Formula & Space group & Method & Remark & Result & observed \\
\hline
rutile TiO2 & No. 136 & HSE06 & - & V/N 10.3 Å^3/atom & volume 10.41 Å³/atom (diffraction) \\
AlCrCl6 & No. 5 & r2SCAN+U+rVV10 & without scattering by spins & lattice thermal conductivity along the a axis at 300 K from the Boltzmann transport equation with r2SCAN+U 10.29 W/(m·K); κ_lat,b (300 K, BTE, r²SCAN+U) 10.15 W/(m·K); average κ_L at 300 K without isotope scattering (r2SCAN+U, phonon BTE) 7.37 W/(m·K); largest principal value of the r2SCAN+U+vdW lattice thermal conductivity tensor at 300 K 10.3 W/(m·K) & - \\